DFT results

- cubic BaZrO3 (Pm-3m), -1.2% uniaxial strain along [111]: DFT (PBEsol) (remark: without LO-TO splitting) top zone-centre optical mode 510 cm⁻¹ [experiment: unstrained BaZrO3 (cubic perovskite, Pm-3m): highest zone-centre phonon = 520 cm⁻¹ (ceramic, IR spectroscopy)]
- LaAg2 (P6/mmm): DFT (PBEsol) (remark: without LO-TO splitting) top zone-centre optical mode 153 cm⁻¹
- ZnHgSe₂ (P3m1): DFT (PBEsol) (remark: without LO-TO splitting) top zone-centre optical mode 208 cm⁻¹
- γ-titanium aluminide (P4/mmm): PET-OMat-S (machine-learned potential) (remark: without LO-TO splitting) top zone-centre optical mode 290 cm⁻¹
- Cd4SSe2Te (Pm): Stillinger-Weber (force field) (remark: without LO-TO splitting) top zone-centre optical mode 343 cm⁻¹
- In₂PSb (R3m): DFT (PBE) (remark: without LO-TO splitting) top zone-centre optical mode 280 cm⁻¹
- MoW₂O₉ (Cmmm): PET-MAD-S 1.6 (machine-learned potential) (remark: without LO-TO splitting) top zone-centre optical mode 925 cm⁻¹
- ZnCuO₂ (P3m1): DFT (PBEsol) (remark: without LO-TO splitting) top zone-centre optical mode 507 cm⁻¹
- Cd₂SSe (P3m1), pressurized to 2 GPa: SevenNet-l3i5 (machine-learned potential) (remark: without LO-TO splitting) top zone-centre optical mode 255 cm⁻¹
- BN (boron nitride) (P-6m2), +3% (0001) biaxial strain: r2SCAN+rVV10 (remark: without LO-TO splitting) top zone-centre optical mode 1208 cm⁻¹ [experiment: unstrained BN (hexagonal, AA' stacking, P63/mmc): highest zone-centre phonon = 1367 cm⁻¹ (infrared spectroscopy)]
- CuTa (Pm-3m): EAM (force field) (remark: without LO-TO splitting) top zone-centre optical mode 215 cm⁻¹
- In₃Au (P4/mmm): MACE-MPA-0 (machine-learned potential) (remark: doubtful: it relaxed to a cell whose proportions differ from the given one's by over 8%; without LO-TO splitting) top zone-centre optical mode 97 cm⁻¹
- PbCaF₄ (P4/nmm): SevenNet-0+D3(BJ) (machine-learned potential) (remark: without LO-TO splitting) top zone-centre optical mode 436 cm⁻¹
- marcasite iron ditelluride, -1% uniaxial deformation along [010]: DFT (PBE) (remark: without LO-TO splitting) top zone-centre optical mode 265 cm⁻¹
- Sc5GaN6 (P-6m2): MACE-MPA-0+D3(BJ) (machine-learned potential) (remark: without LO-TO splitting) top zone-centre optical mode 615 cm⁻¹
- ZnMgO₂ (Pmn2₁), -1% uniaxial deformation along [010]: MACE-MPA-0 (machine-learned potential) (remark: without LO-TO splitting) top zone-centre optical mode 521 cm⁻¹
- TaNb2C3 (Immm), +2% biaxial strain in the (001) plane, other dimensions held: r2SCAN meta-GGA (remark: without LO-TO splitting) top zone-centre optical mode 616 cm⁻¹
- monoclinic soda ash, -0.75% (001) biaxial strain: r2SCAN meta-GGA (remark: without LO-TO splitting) top zone-centre optical mode 1463 cm⁻¹ [experiment: Na2CO3 (C2/m): highest zone-centre phonon = 1425 cm⁻¹ (film, 80 K, infrared absorption)]
- Pb₂Li₇ (Cmmm): DFT (PBE) (remark: without LO-TO splitting) top zone-centre optical mode 356 cm⁻¹
- Pd₄CaSrAs₄ (C2/m): SevenNet-0 (machine-learned potential) (remark: without LO-TO splitting) top zone-centre optical mode 185 cm⁻¹
- Al₂Ni (P-3m1), -2.4% uniaxial deformation along [0001], cell otherwise fixed: DFT (PBEsol) (remark: without LO-TO splitting) top zone-centre optical mode 389 cm⁻¹
- CrSi₂ (chromium disilicide) (P6₄22), -2.4% uniaxial deformation along [0001]: PET-MAD-S 1.6 (machine-learned potential) (remark: without LO-TO splitting) top zone-centre optical mode 499 cm⁻¹ [experiment: CrSi2 (P6222): highest zone-centre phonon = 456 cm⁻¹ (the highest Raman-active mode, at 295 K, by Raman spectroscopy, on a single crystal)]
- Ge₃C (P-6m2): GFN1-xTB (tight binding) (remark: without LO-TO splitting) top zone-centre optical mode 777 cm⁻¹
- Al₂GaN₃ (P3m1): DFT (PBE) (remark: without LO-TO splitting) top zone-centre optical mode 758 cm⁻¹
- BaSe₃ (barium triselenide) (P-42₁m), (001) in-plane biaxial strain of +2.25%, no out-of-plane cell relaxation: r2SCAN meta-GGA (remark: without LO-TO splitting) top zone-centre optical mode 249 cm⁻¹
- GeSiO₄ (Cmmm), at the lattice parameters of SnSiO₄: rigid-ion Morse (force field) (remark: without LO-TO splitting) top zone-centre optical mode 845 cm⁻¹
- In2ScAlO6 (P4/mmm): SevenNet-l3i5 (machine-learned potential) (remark: without LO-TO splitting) top zone-centre optical mode 792 cm⁻¹
- hcp lithium metal: DFT (PBE) (remark: without LO-TO splitting) top zone-centre optical mode 318 cm⁻¹
- LuMg (Pm-3m), at the lattice parameters of MgDy: DFT (PBEsol) (remark: without LO-TO splitting) top zone-centre optical mode 206 cm⁻¹
- In3PAs2 (I-4m2): GFN1-xTB (tight binding) (remark: without LO-TO splitting) top zone-centre optical mode 331 cm⁻¹
- CuCoHf₂ (P4/mmm): SevenNet-0 (machine-learned potential) (remark: without LO-TO splitting) top zone-centre optical mode 146 cm⁻¹
- CdS (P63mc): DFT (PBEsol) (remark: without LO-TO splitting) top zone-centre optical mode 297 cm⁻¹ [experiment: CdS (F-43m): highest zone-centre phonon = 246 cm⁻¹ (film, 4.1 nm, 100 K, in situ resonant Raman)]